Computed values

YLi2SbTeSe3 (Pm) | PET-OMAD-S (machine-learned potential) | volume: 23.7 Å³ per atom
AlNaRb2H6 (Fm-3m) | LAK | volume: 14.2 Å³ per atom
AuNi3Ca2 (R-3m) | PBEsol | volume: 16.1 Å³ per atom
InS (indium(II) sulfide) (Pnnm), -1.5% (010) biaxial strain | LDA (remark: doubtful: it relaxed to a cell whose proportions differ from the given one's by over 8%) | volume: 21.8 Å³ per atom; vs experiment: unstrained InS (Pnnm): volume = 23.29 Å³/atom (diffraction)
Au2Cs3Br (P4/mmm) | PBEsol | volume: 36.9 Å³ per atom
Sr2CAs2ClBr (Cm), ε_[010] = -1%, uniaxial | WC | volume: 28.5 Å³ per atom
NiCu (Pm-3m) | PET-OMat-S (machine-learned potential) | volume: 11.2 Å³ per atom
Zn2HgMgS4 (R3m), -1.2% (0001) biaxial strain | LDA | volume: 20.7 Å³ per atom
HgBe2SSe2 (Cmc21) | PET-MAD-S 1.6 (machine-learned potential) | volume: 19.5 Å³ per atom
Cu2MgSiSe4 (Pmn21) | MACE-MPA-0 (machine-learned potential) | volume: 22.6 Å³ per atom; vs experiment: volume = 21.98 Å³/atom (293 K, diffraction)
Nb3Ge2Sn (P3m1) | PET-OMat-S (machine-learned potential) | volume: 22.0 Å³ per atom
wurtzite cadmium(II) telluride, +2% (11-20) biaxial strain | HSE06 | volume: 36.1 Å³ per atom; vs experiment: unstrained CdTe (F-43m): volume = 34.01 Å³/atom (diffraction)